{"compound": "Sn3O", "space_group": "P4/mmm", "method": "HSE06", "calculated band gap [eV]": 0.00}
{"compound": "Bi₃S₄", "space_group": "R-3m", "system": "-1.6% (0001) biaxial strain", "method": "r2SCAN+D3(BJ)", "density of states within about 0.2 eV of the Fermi level [states/eV per atom]": 0.338, "mean in-plane stress, positive in tension [GPa]": -1.408}
{"compound": "tetragonal zircon bismuth orthovanadate", "system": "+2.4% biaxial strain in (001), no Poisson relaxation", "method": "r2SCAN", "electron effective mass [m_e]": 1.48}
{"compound": "SrAu2F12", "space_group": "P-4m2", "method": "PET-MAD-S 1.6+D3(BJ) (machine-learned potential)", "volume [Å³/atom]": 16.1}
{"compound": "IrSn₂", "space_group": "Fm-3m", "method": "PBEsol", "density of states within about 0.2 eV of the Fermi level [states/eV per atom]": 0.433, "mean Fermi velocity [10⁵ m/s]": 7.653}
{"compound": "thiourea phase I (thiocarbamide)", "method": "HSE06+D3", "remark": "doubtful", "hole mass (harmonic mean over directions) [m_e]": 1.550}
{"compound": "CaO (calcia)", "space_group": "P6₃/mmc", "method": "MS0", "onset of strong absorption (10 per μm) [eV]": 4.792, "reflectance at 589 nm [%]": 9.987, "refractive index at 589 nm": 1.924, "extinction coefficient at 589 nm": 0.000, "refractive index at 193 nm": 2.434, "extinction coefficient at 193 nm": 0.621, "expt.": "CaO (Fm-3m): refractive index = 1.837 (at 600 nm)"}
{"compound": "IrNiGe₂Si₂", "space_group": "R-3m", "method": "TPSS", "density of states within about 0.2 eV of the Fermi level [states/eV per atom]": 0.314}
{"compound": "DyCu₂Ga₂", "space_group": "I4/mmm", "method": "r2SCAN", "remark": "doubtful: it includes the strain energy of another functional's geometry", "formation energy [eV/atom]": -0.43}
{"compound": "Ge₃Si₂C", "space_group": "Cm", "method": "GFN1-xTB (tight binding)", "volume [Å³/atom]": 18.8}
{"compound": "Ga6AlP6As", "space_group": "R3m", "system": "at 4 GPa", "method": "PBEsol", "volume [Å³/atom]": 19.6}
{"compound": "Ca₂HfTiO₆", "space_group": "I4/m", "system": "uniaxial strain ∥ [100]: +0.8%", "method": "PBEsol+U", "volume [Å³/atom]": 12.1}
{"compound": "Ge₃Te₄", "space_group": "R-3m", "system": "at 2 GPa", "method": "rev-vdW-DF2", "volume [Å³/atom]": 26.4}
{"compound": "Ca₃Sn₂O₇", "space_group": "I4/mmm", "method": "r2SCAN+rVV10", "calculated smallest direct gap [eV]": 3.696}
{"compound": "titanite-type CaGe2O5", "space_group": "C2/c", "system": "at 12 GPa", "method": "GLLB-SC", "calculated band gap [eV]": 5.99}
{"compound": "C₉H₁₁ClN₂O", "space_group": "P-1", "method": "optB86b-vdW", "calculated band gap [eV]": 2.93}
{"compound": "Ir₂GeB₂", "space_group": "I4/mmm", "method": "PET-OMAD-S (machine-learned potential)", "formation energy [eV/atom]": -0.15}
{"compound": "PtZr₃S₆Se₂", "space_group": "R-3m", "method": "r2SCAN", "volume [Å³/atom]": 23.4}
{"compound": "K₂NaNF₆", "space_group": "Fm-3m", "method": "CAM-B3LYP", "calculated band gap [eV]": 7.25}
{"compound": "Ti₂W₅", "space_group": "Fmmm", "method": "r2SCAN", "longest distance from Ti to its first shell of neighbours [Å]": 2.766}
{"compound": "α-zinc pyrovanadate", "space_group": "C2/c", "system": "at 4.5 GPa", "method": "AK13", "calculated band gap [eV]": 2.21}
{"compound": "Pb3S2Se", "space_group": "C2/c", "method": "r2SCAN", "elastic Debye temperature [K]": 219.4}
{"compound": "He", "space_group": "P63/mmc", "system": "at 1.5 GPa", "method": "rSCAN", "calculated smallest direct gap [eV]": 19.90}
{"compound": "K₂LiGaF₆", "space_group": "Fm-3m", "system": "at 10 GPa", "method": "r2SCAN", "volume [Å³/atom]": 11.0}
{"compound": "LaInS₂", "space_group": "R-3m", "system": "at 1.5 GPa", "method": "PET-OMAD-S (machine-learned potential)", "volume [Å³/atom]": 26.4}
{"compound": "MnRu2As", "space_group": "P4/mmm", "system": "spins up-up-down", "method": "HSE06", "density of states within about 0.4 eV of the Fermi level [states/eV per atom]": 0.405, "spin polarisation near the Fermi level [%]": 17.13, "largest spin moment on one atom [μB]": 3.977}
{"compound": "PtHgF₆", "space_group": "R-3", "system": "uniaxial strain ∥ [0001]: +0.8%", "method": "DD-RSH-CAM", "calculated band gap [eV]": 6.11}
{"compound": "monoclinic copper germanium sulphide", "method": "B3LYP", "calculated band gap [eV]": 1.67, "expt.": "band gap = 1.59 eV (exciton photoluminescence)"}
{"compound": "VSn₄", "space_group": "I-42m", "system": "+2% strain along the [100] axis, no transverse cell relaxation", "method": "r2SCAN", "magnetic moment [μB/atom]": 0.00}
{"compound": "LuAgS2", "space_group": "I41md", "system": "at 3 GPa", "method": "mBEEF", "calculated smallest direct gap [eV]": 2.888}
{"compound": "Ca₂RhZnO₆", "space_group": "C2/m", "system": "at 2.5 GPa", "method": "HSE06", "calculated band gap [eV]": 0.81}
{"compound": "KPdF₆", "space_group": "R-3m", "system": "uniaxial strain ∥ [1-100]: -1.2%", "method": "MACE-MPA-0 (machine-learned potential)", "volume [Å³/atom]": 17.6}